Calculations on the iron arsenide Fe$_{3}$As in Pm$\bar{3}$m with PBEsol (remark: without LO-TO splitting) yield an ω$_{max}$(Γ) of 257 1/cm.
Calculations on the manganese vanadium sulfide MnV$_{2}$S$_{6}$ in C2/m with optB88-vdW yield a net magnetic moment μ of 0.09 μB/atom.
With SevenNet-0 (machine-learned potential), we obtain for the mercury iridium fluoride HgIrF$_{6}$ in R$\bar{3}$ a G$_{H}$ of 7.23 GPa, an isotropic Young's modulus in the Voigt–Reuss–Hill (VRH) scheme of 18.09 GPa, an elastic constant C$_{11}$ of 17.94 GPa, an elastic constant C$_{12}$ of 2.14 GPa, an elastic constant C$_{13}$ of 13.20 GPa and an elastic constant C$_{33}$ of 38.37 GPa.
Calculations on C16H10CdN4O2 in P-1 with vdW-DF-cx (remark: doubtful) yield a CBM effective mass of 4.55 mₑ.
Calculations on AlCuS2 in R-3m (on the lattice of ScCuS2) with HSE06 yield a computed E$_{g}$ (direct) of 3.296 eV and a harmonic mean of the directional hole effective masses of 0.739 mₑ. When unstrained AlCuS2 (I-42d) is measured, the band gap is 3.46 eV and the hole mass is 1.1 m_e (single crystal, heavy holes, topmost valence band V1, from exciton translation mass 1.0-1.3, exciton reflectivity analysis).
With r²SCAN+rVV10, we obtain for the Au-Li compound Au$_{8}$Li in I4/mmm (with the lattice vectors of Pt$_{8}$Li) a DOS near E$_{F}$ (about ±0.2 eV) of 0.229 states/eV per atom.
Calculations on the Cr-Ru-Rh-Hg compound Cr$_{2}$Ru$_{3}$Rh$_{3}$Hg$_{4}$ in Pmmm with r²SCAN yield a DOS near E$_{F}$ (about ±0.4 eV) of 0.828 states/eV per atom, a spin polarization ratio near the Fermi energy of 12.34 % and a maximum local spin moment of 2.157 Bohr magnetons.
Calculations on Sc$_{4}$PAsSb$_{2}$ in P2/m with PBEsol yield a formation enthalpy of -1.21 eV/atom.
Calculations on Al$_{2}$PSb in I$\bar{4}$2d (-0.8% [100] uniaxial strain) with GLLB-SC yield a harmonic mean of the directional hole effective masses of 0.411 mₑ.
With r²SCAN, we obtain for the V-Ru-Co-Cd compound VRuCoCd in P4mm a density of 9.596 g/cm^3, an average nearest-neighbor distance of 2.536 Å, a lattice parameter along the a axis of 2.954 Å, a c-axis lattice parameter of 6.412 Å and an average nearest-neighbor distance at the 14-coordinate Cd site of 2.907 Å.
Calculations on the hafnium germanide Hf$_{2}$Ge in I4/mcm (-1.6% (110) biaxial strain) with HSE06 yield a DOS near E$_{F}$ (about ±0.2 eV) of 0.328 states/eV per atom and an average in-plane normal stress (+ tensile, − compressive) of -4.986 GPa.
With PBEsol, we obtain for the barium aluminum lead oxide BaAl$_{2}$PbO$_{6}$ in R$\bar{3}$ a harmonic mean of the directional hole effective masses of 1.587 mₑ.
With mBEEF, we obtain for the ytterbium mercury phosphide YbHg$_{2}$P$_{2}$ in P$\bar{3}$m1 (remark: doubtful) a DOS near E$_{F}$ (about ±0.2 eV) of 0.025 states/eV per atom.
With r²SCAN, we obtain for Si4Ge3Sn in Pmm2 (+1.5% biaxial strain in the (010) plane) a computed E$_{g}$ (direct) of 0.621 eV.
With rVV10, we obtain for C$_{18}$H$_{12}$N$_{4}$ in P$\bar{1}$ (remark: doubtful) a harmonic mean of the directional hole effective masses of 0.747 mₑ.
Calculations on Ti2CrPt9 in P4/mmm with TM yield a net magnetic moment μ of 0.27 μB/atom.
Calculations on SeS in P1 (+3% biaxial strain in the (001) plane) with PBEsol+D3(BJ) yield a computed E$_{gap}$ of 1.81 eV.
Calculations on Mo$_{3}$Se$_{4}$Te$_{2}$ in P3m1 with rev-vdW-DF2 yield a V/N of 22.9 Å³/atom.
With BEEF-vdW, we obtain for Sn2SBr2 in R-3m an elastic constant C$_{13}$ of 10.06 GPa, an elastic constant C$_{33}$ of 21.16 GPa, an elastic constant C$_{44}$ of 4.73 GPa and a Poisson's ratio (Hill) of 0.304.
Calculations on the cobalt aluminum germanide CoAlGe in P4$_{2}$/mmc with PBEsol+DMFT yield a maximum long-time d-shell magnetic moment in the paramagnetic phase of 0.106 Bohr magnetons, a max. d-shell μ$_{inst}$ of 1.308 Bohr magnetons and a quasiparticle mass renormalization of 1.219.
Calculations on Au$_{2}$I$_{4}$BrCl in Pm with PBEsol+D3 yield a formation enthalpy of -0.30 eV/atom.
With MS-PBEl, we obtain for the Mn-Fe-Pd-Ni compound MnFe$_{3}$Pd$_{3}$Ni in Pmm2 a DOS near E$_{F}$ (about ±0.2 eV) of 0.593 states/eV per atom, a spin polarization ratio near the Fermi energy of -49.96 % and a maximum local spin moment of 3.850 Bohr magnetons.
Calculations on MgHg$_{3}$STe$_{3}$ in R3m with PBEsol yield a formation enthalpy of -0.28 eV/atom.
Calculations on B$_{6}$P$_{5}$As in Cm (shear strain of +3.38% between the [001] and [010] directions) with GFN1-xTB (tight binding) yield a computed E$_{gap}$ of 1.70 eV.
Calculations on roquesite (CuInS$_{2}$) (+1% [100] uniaxial strain) with PBEsol yield a V/N of 20.8 Å³/atom. Experiment gives unstrained CuInS2 (I-42d) a volume of 21.20 Å³/atom (diffraction).
With r²SCAN, we obtain for the Ir-Ni compound Ir$_{7}$Ni$_{2}$ in P$\bar{3}$1m a DOS near E$_{F}$ (about ±0.2 eV) of 1.168 states/eV per atom.
Calculations on Sc3CoAl3Ge2 in P-62m with PET-OMat-S (machine-learned potential) (remark: without LO-TO splitting) yield an ω$_{max}$(Γ) of 373 1/cm.
With MACE-MPA-0 (machine-learned potential), we obtain for the titanium indium telluride Ti$_{2}$InTe$_{4}$ in P2/m (with the lattice vectors of Zr$_{2}$InTe$_{4}$) a G$_{H}$ of 10.94 GPa, an isotropic Young's modulus in the Voigt–Reuss–Hill (VRH) scheme of 26.56 GPa, a Poisson's ratio (Hill) of 0.214, a v$_{L}$ (polycrystal) of 2.442 km/s, a transverse sound velocity v$_{t}$ of the polycrystalline aggregate of 1.473 km/s and an elastic Debye temperature θ$_{D}$ of 149.8 K.
Calculations on C$_{14}$H$_{30}$Cl$_{2}$N$_{4}$O$_{8}$ in P1 (1 GPa) with rVV10 yield a lattice parameter along the a axis of 6.586 Å, a lattice constant b of 8.406 Å, a c-axis lattice parameter of 8.484 Å, a density of 1.647 g/cm^3, an average nearest-neighbor distance of 1.164 Å and a shortest center-to-vertex distance in the Cl coordination polyhedron of 1.465 Å. Measurements on C14H30Cl2N4O8 (P1) find a = 6.733, b = 8.652, c = 8.876 Å (single crystal, 298 K, single-crystal XRD, on the paper's own axes).
With PBEsol, we obtain for 4H-ZnS (-1% [1$\bar{1}$00] uniaxial strain) a V/N of 19.1 Å³/atom. Measurements on unstrained ZnS (4-layer polytype, P63mc) find a volume of 19.81 Å³/atom (diffraction).
Calculations on the Zr-Cu-Al compound Zr$_{2}$CuAl in P4/mmm with SevenNet-l3i5 (machine-learned potential) yield a G$_{H}$ of 30.81 GPa, an isotropic Young's modulus in the Voigt–Reuss–Hill (VRH) scheme of 84.08 GPa, an elastic constant C$_{11}$ of 124.0 GPa, an elastic constant C$_{12}$ of 94.93 GPa, an elastic constant C$_{13}$ of 92.37 GPa and an elastic constant C$_{33}$ of 122.4 GPa.
With PBEsol, we obtain for the erbium palladium arsenide ErPdAs in F$\bar{4}$3m a density of 9.312 g/cm^3, an average nearest-neighbor distance of 2.723 Å, a lattice parameter along the a axis of 6.288 Å and an average nearest-neighbor distance at the 4-coordinate As site of 2.723 Å.